{"formula": "PbCd2S3", "sg": "Cc, #9", "case": "uniaxially strained by -2.4% along [010]", "xc": "HSE06@PBE", "calculated band gap [eV]": 2.51}
{"formula": "ScNbS4", "sg": "I-4", "xc": "PBEsol", "remark": "without LO-TO splitting", "highest zone-center phonon [cm-1]": 419}
{"formula": "InAl3C3", "sg": "P-6m2, #187", "case": "uniaxially strained by +1% along [0001]", "xc": "LDA", "density of states within about 0.2 eV of the Fermi level [states/eV per atom]": 0.278}
{"formula": "ScMn2AlAs", "sg": "I4mm, #107", "xc": "PBEsol", "density [g/cm³]": 5.587, "mean distance to the nearest neighbour [Å]": 2.492, "lattice constant a [Å]": 3.762, "lattice constant c [Å]": 10.78, "mean distance from the Sc site to its 16 nearest neighbours [Å]": 3.107}
{"formula": "HfNbO4", "sg": "P21, #4", "xc": "PBE", "volume [Å³/atom]": 11.3}
{"formula": "Hg3NiF8", "sg": "Cmcm, #63", "xc": "PBE+U", "magnetic moment [μB/atom]": 0.00}
{"formula": "Pt4Ge3Si3", "sg": "P-6m2, #187", "xc": "PET-MAD-S 1.6 (machine-learned potential)", "remark": "without LO-TO splitting", "highest zone-center phonon [cm-1]": 289}
{"formula": "InTe", "sg": "Pm-3m", "xc": "PBE+D3", "bulk modulus [GPa]": 37, "experimental value": "bulk modulus = 90.2 GPa (8-coordinate, high-pressure phase)"}
{"formula": "KNaTa2O6", "sg": "P4/mmm, #123", "xc": "RPBE", "lowest optical phonon at the zone centre (negative if imaginary) [cm⁻¹]": -89.00}
{"formula": "elemental silicon", "sg": "C2/m, #12", "xc": "optB88-vdW", "remark": "doubtful: the gap is so narrow that the bands may be inverted", "electron effective mass [m_e]": 0.30, "experimental value": "Si (Fd-3m): electron mass = 0.26 mₑ (a conductivity mass)"}
{"formula": "Er12Mn2Sn3", "sg": "I4/mmm, #139", "xc": "PBE", "remark": "4f levels left out", "calculated gap between filled and empty bands at the mesh's k-points, which can be wider than the band gap (0 if under 0.1 eV) [eV]": 0.00}
{"formula": "KTiSe2", "sg": "R3m, #160", "case": "(0001) in-plane biaxial strain of -4.5%, no out-of-plane cell relaxation", "xc": "r2SCAN", "density of states within about 0.2 eV of the Fermi level [states/eV per atom]": 0.333, "mean Fermi velocity [10⁵ m/s]": 2.816, "spin polarisation near the Fermi level [%]": 34.83, "largest spin moment on one atom [μB]": 0.743}